DFT results

Calculations on trigonal Zn2Cd6S7Se (P3m1) with DFT (PBEsol) yield a cell volume per atom of 23.8 Å³/atom.
Calculations on tetragonal AgCu3In3 (I4mm) with MS-PBEl (remark: doubtful: it includes the strain energy of another functional's geometry) yield a formation energy of 0.07 eV atom⁻¹.
Calculations on B2 TiRu with AM05 yield a cell volume per atom of 14.1 Å³/atom. In the lab, it shows a volume of 14.47 Å³/atom (diffraction).
With DFT (r2SCAN), we obtain for Cs2LiNF6 (Fm-3m) (at 6 GPa) (remark: without LO-TO splitting) a highest optical phonon frequency at Γ of 466 cm⁻¹.
Calculations on monoclinic RbLiCuAs (P21/m) (biaxially strained by +3% in the (001) plane) with evGW0@PBEsol yield a computed band gap of 1.00 eV.
Calculations on orthorhombic Ni3Cu3Sn2 (Pmmm) with DFT (PBEsol) yield an a-axis length of 3.769 Å, a length of lattice vector b of 3.787 Å, a unit-cell edge length c of 7.297 Å, a volumetric mass density of 9.631 g/cm^3 and a nearest-neighbor distance averaged over all atoms of 2.617 Å.
With BLYP, we obtain for tetragonal Cu5WSi4 (P4/mmm) a cell volume per atom of 14.5 Å³/atom.
With r²SCAN+rVV10, we obtain for Ti2ZrSe2Te4 (P3m1) a cell volume per atom of 27.8 Å³/atom.
With MACE-MPA-0 (machine-learned potential), we obtain for trigonal In4Al2N5As (P3m1) (remark: doubtful: it includes the strain energy of another functional's geometry) a formation energy of -0.28 eV atom⁻¹.
Calculations on orthorhombic Mn2FePb3 (Cmmm) with DFT (PBEsol) yield a bulk modulus of 90 GPa.
With hybrid DFT (HSE06), we obtain for tetragonal Ba2Fe2O5 (P4/mmm) (up-up-down-down spin configuration) a largest local spin magnetic moment μ_spin of 3.825 μ_B. Measurements on BaFeO2.5 (monoclinic vacancy-ordered perovskite, P21/c) find an ordered moment of 3.8 μB (for Fe, 300 K, neutron powder diffraction).
With PET-OMAD-S (machine-learned potential), we obtain for trigonal SnGe3 (P3m1) a cell volume per atom of 25.6 Å³/atom.
Calculations on Nb2O5 (C2/m) (+1.5% shear strain between [001] and [010]) with hybrid DFT (HSE06) yield a computed lowest direct band-gap energy E_dir of 4.279 eV, a strain energy of 0.273 meV per atom and a shear stress component of 0.324 GPa. In experiments on unstrained Nb2O5 (orthorhombic, Pbam), the band gap is 3.5 eV.
Calculations on rhombohedral AgRhSe2 (R-3m) (in the NaRhSe2 lattice) with DFT (r2SCAN) yield a nearest-neighbor distance averaged over all atoms of 2.644 Å and an average Ag-site bond length (6 nearest neighbors) of 2.946 Å.
With TPSS, we obtain for orthorhombic MoIr (Pnma) an average DOS within approximately ±0.4 eV of the Fermi level of 0.790 states/eV per atom.
With PET-MAD-S 1.6+D3(BJ) (machine-learned potential), we obtain for Fr4CuBr3 (Cmmm) (remark: doubtful: it relaxed to a cell whose proportions differ from the given one's by over 8%) a Voigt–Reuss–Hill shear modulus of 3.89 GPa, a Hill-averaged Young's modulus of 10.59 GPa, a Hill-averaged Poisson ratio of 0.361, an aggregate compressional wave velocity VP of 1.852 km s⁻¹, a S-wave velocity of the polycrystalline material of 0.864 km s⁻¹ and a Debye temperature from elastic constants of 79.89 K.